{"formula": "InSi2TaO8", "sg": "I-4m2", "case": "neutral O interstitial, 36-atom cell", "xc": "BLYP", "computed largest energy gap near the Fermi level [eV]": 3.012, "computed ε(lowest unoccupied) − ε(highest occupied) [eV]": 3.012}
{"formula": "cubic cesium lithium molybdate", "case": "Li-site Co, sublattice concentration 1/4", "xc": "GGA-PBEsol", "computed largest energy gap near the Fermi level [eV]": 1.887, "computed ε(lowest unoccupied) − ε(highest occupied) [eV]": 0.000, "observed": "undoped CsLiMoO4 (F-43m): optical gap = 4.2 eV (single crystal, optical absorption edge)"}
{"formula": "Al2 Ru1", "sg": "Fddd", "case": "neutral O at an interstitial site, 24-atom host supercell", "xc": "HSE06@PBE", "computed largest energy gap near the Fermi level [eV]": 0.752, "computed ε(lowest unoccupied) − ε(highest occupied) [eV]": 0.752, "observed": "undoped Al2 Ru1 (Fddd): band gap = 0.3 eV (polycrystal, 95% dense, Arrhenius fit of resistivity above 500 K)"}
{"formula": "rubidium auride", "sg": "Pm-3m", "xc": "GGA-PBE", "computed largest energy gap near the Fermi level [eV]": 0.410, "computed ε(lowest unoccupied) − ε(highest occupied) [eV]": 0.410}
{"formula": "SiO2", "sg": "P212121", "case": "Ge substituting for Si (site 1 of 2), 1 in 8", "xc": "HSE06@PBE", "computed largest energy gap near the Fermi level [eV]": 7.047, "computed ε(lowest unoccupied) − ε(highest occupied) [eV]": 7.047, "observed": "undoped SiO2 (quartz, P3121): band gap = 9.0 eV (approximate)"}
{"formula": "Mg3 N1 P1", "sg": "Pnma", "case": "neutral H at an interstitial site, 40-atom host supercell", "xc": "r²SCAN", "remark": "doubtful", "computed largest energy gap near the Fermi level [eV]": 0.755}
{"formula": "ordered Ge0.1875Si0.8125", "sg": "Cm", "case": "neutral H at an interstitial site, 32-atom host supercell", "xc": "GGA-PBEsol", "computed largest energy gap near the Fermi level [eV]": 0.245, "computed ε(lowest unoccupied) − ε(highest occupied) [eV]": 0.000}
{"formula": "Na2 Nb1 O6 Ta1", "sg": "R3", "xc": "HSE", "computed largest energy gap near the Fermi level [eV]": 4.092, "computed ε(lowest unoccupied) − ε(highest occupied) [eV]": 4.092}
{"formula": "MoWS4", "sg": "P-6m2", "case": "Re substituting for Mo, under -1% of biaxial strain in the (0001) plane, 1 in 4", "xc": "PBE+D3(BJ)", "computed largest energy gap near the Fermi level [eV]": 0.632, "computed ε(lowest unoccupied) − ε(highest occupied) [eV]": 0.000, "observed": "undoped MoWS4 (alloy, P63/mmc): band gap = 1.4 eV (photoluminescence at ambient conditions)"}
{"formula": "rutile tin dioxide", "case": "neutral F at an interstitial site, 24-atom host supercell", "xc": "HSE06@PBE", "computed largest energy gap near the Fermi level [eV]": 1.842, "computed ε(lowest unoccupied) − ε(highest occupied) [eV]": 1.842, "net magnetic moment of the simulation cell (spin only) [μB]": 1, "maximum site-projected spin moment [μB]": 0.280, "observed": "undoped SnO2 (P42/mnm): band gap = 3.6 eV (bulk)"}
{"formula": "Al7 As4 Sb3", "sg": "R3m", "case": "Sb-site Se (site 1 of 3), sublattice concentration 1/9", "xc": "GGA-PBE", "computed largest energy gap near the Fermi level [eV]": 0.262, "computed ε(lowest unoccupied) − ε(highest occupied) [eV]": 0.000, "observed": "Al7 As4 Sb3 (alloy, F-43m): band gap = 1.64 eV (film, photocurrent spectrum)"}
{"formula": "ordered Ge0.2Si0.8C", "sg": "Cm", "xc": "HSE06@PBE", "computed largest energy gap near the Fermi level [eV]": 2.312, "computed ε(lowest unoccupied) − ε(highest occupied) [eV]": 2.312}
{"formula": "ordered BeTe0.25Se0.75", "sg": "P-43m", "case": "neutral interstitial Se, 32-atom host supercell", "xc": "GGA-PBEsol", "computed largest energy gap near the Fermi level [eV]": 1.782, "computed ε(lowest unoccupied) − ε(highest occupied) [eV]": 1.782}
{"formula": "Hf1 S3 Se1 Sn1", "sg": "P3m1", "case": "neutral interstitial Sn, 24-atom host supercell", "xc": "LAK", "computed largest energy gap near the Fermi level [eV]": 0.255, "computed ε(lowest unoccupied) − ε(highest occupied) [eV]": 0.000}
{"formula": "cubic SrF2", "sg": "Fm-3m", "case": "Y substituting for Sr, 1 in 8", "xc": "HSE", "remark": "doubtful: the moment doesn't fit the electron count, so bands are partly filled on this k-mesh", "computed largest energy gap near the Fermi level [eV]": 8.154, "computed ε(lowest unoccupied) − ε(highest occupied) [eV]": 0.000, "net magnetic moment of the simulation cell (spin only) [μB]": 0.750, "maximum site-projected spin moment [μB]": 0.019}
{"formula": "K2O6BrCl", "sg": "R3m", "case": "Se substituting for Cl, 1 in 4", "xc": "r²SCAN", "computed largest energy gap near the Fermi level [eV]": 3.384, "computed ε(lowest unoccupied) − ε(highest occupied) [eV]": 0.682}
{"formula": "ordered Si1.5Ge1.5N4", "sg": "Pm", "case": "Si-site Bi (site 3 of 3), sublattice concentration 1/6", "xc": "GGA-PBEsol", "remark": "doubtful", "computed largest energy gap near the Fermi level [eV]": 0.841}
{"formula": "smithsonite (ZnCO3)", "sg": "R-3c", "case": "Sb substituting for Zn, 1 in 8", "xc": "HSE", "computed largest energy gap near the Fermi level [eV]": 4.106, "computed ε(lowest unoccupied) − ε(highest occupied) [eV]": 0.000, "net magnetic moment of the simulation cell (spin only) [μB]": 1, "maximum site-projected spin moment [μB]": 0.399}
{"formula": "monoclinic tungsten(VI) oxide", "sg": "P2_1/c", "case": "neutral vacant O site (site 3 of 6), 32-atom host supercell", "xc": "HSE", "computed largest energy gap near the Fermi level [eV]": 1.189, "computed ε(lowest unoccupied) − ε(highest occupied) [eV]": 0.000, "observed": "WO3 (P21/c): band gap = 2.8 eV (n-type)"}
{"formula": "Mg4ZnO5", "sg": "C2/m", "case": "Cu substituting for Mg (site 2 of 2), 1 in 20", "xc": "GGA-PBE", "computed largest energy gap near the Fermi level [eV]": 1.939, "computed ε(lowest unoccupied) − ε(highest occupied) [eV]": 0.266}
{"formula": "Ba2 Bi1 O6 Ta1", "sg": "R-3", "xc": "HSE", "computed largest energy gap near the Fermi level [eV]": 3.618, "computed ε(lowest unoccupied) − ε(highest occupied) [eV]": 3.618, "observed": "Ba2 Bi1 O6 Ta1 (R-3): band gap = 3.2 eV (film, 40 nm, optical absorption)"}
{"formula": "gallium selenide", "case": "neutral vacant Se site in a sheet, 36-atom host supercell", "xc": "GGA-PBEsol", "computed largest energy gap near the Fermi level [eV]": 0.767, "computed ε(lowest unoccupied) − ε(highest occupied) [eV]": 0.767}
{"formula": "ordered Mg0.75Zn0.25O", "sg": "Pm-3m", "case": "Zn-site Li, sublattice concentration 1/4", "xc": "LAK", "computed largest energy gap near the Fermi level [eV]": 4.414, "computed ε(lowest unoccupied) − ε(highest occupied) [eV]": 0.000}
{"formula": "ordered MgSe0.25Te0.75", "sg": "P-4m2", "case": "Se-site Cl, sublattice concentration 1/4", "xc": "PBEsol+D3(BJ)", "computed largest energy gap near the Fermi level [eV]": 2.165, "computed ε(lowest unoccupied) − ε(highest occupied) [eV]": 0.000}
{"formula": "ordered Ga0.875Al0.125P", "sg": "P3m1", "case": "neutral Al-on-Ga antisite (site 6 of 7), 48-atom host supercell", "xc": "HSE06@PBE", "computed largest energy gap near the Fermi level [eV]": 2.136, "computed ε(lowest unoccupied) − ε(highest occupied) [eV]": 2.136}
{"formula": "As2 Ga3 In1 P2", "sg": "Pm", "case": "neutral Ga-on-In antisite (next to 4 As), 32-atom host supercell", "xc": "HSE", "computed largest energy gap near the Fermi level [eV]": 1.482, "computed ε(lowest unoccupied) − ε(highest occupied) [eV]": 1.482}
{"formula": "titanium dioxide", "sg": "Pnma", "case": "O-site Cl (2-fold site), sublattice concentration 1/16", "xc": "GGA-PBE", "computed largest energy gap near the Fermi level [eV]": 2.846, "computed ε(lowest unoccupied) − ε(highest occupied) [eV]": 0.000, "observed": "undoped TiO2 (phase not stated): band gap = 3.2 eV (pure)"}
{"formula": "Mn5 O8", "sg": "C2/m", "case": "neutral H at an interstitial site, 26-atom host supercell", "xc": "HSE", "remark": "doubtful: this method may have relaxed the cell to another structure than the given one", "computed largest energy gap near the Fermi level [eV]": 1.149, "computed ε(lowest unoccupied) − ε(highest occupied) [eV]": 1.149, "net magnetic moment of the simulation cell (spin only) [μB]": 1, "maximum site-projected spin moment [μB]": 3.957}
{"formula": "magnesium gallate", "sg": "R3m", "xc": "HSE06@PBE", "computed largest energy gap near the Fermi level [eV]": 4.252, "computed ε(lowest unoccupied) − ε(highest occupied) [eV]": 4.252}
{"formula": "Ca1 Cs1 Te3 Y1", "sg": "Cmcm", "case": "Te-site Bi (4-fold site), sublattice concentration 1/18", "xc": "HSE", "computed largest energy gap near the Fermi level [eV]": 1.103, "computed ε(lowest unoccupied) − ε(highest occupied) [eV]": 0.872, "net magnetic moment of the simulation cell (spin only) [μB]": 1, "maximum site-projected spin moment [μB]": 0.512}
{"formula": "Al3PAs2", "sg": "Imm2", "xc": "HSE03", "computed largest energy gap near the Fermi level [eV]": 1.947, "computed ε(lowest unoccupied) − ε(highest occupied) [eV]": 1.947}
{"formula": "C2 Na2 Pd1", "sg": "P-3m1", "case": "with -1.2% equibiaxial strain parallel to (0001) in the ordered crystal's frame", "xc": "GGA-PBEsol", "computed largest energy gap near the Fermi level [eV]": 0.740, "computed ε(lowest unoccupied) − ε(highest occupied) [eV]": 0.740, "observed": "unstrained C2 Na2 Pd1 (P-3m1): smallest direct gap = 2.09 eV (powder, diffuse reflectance)"}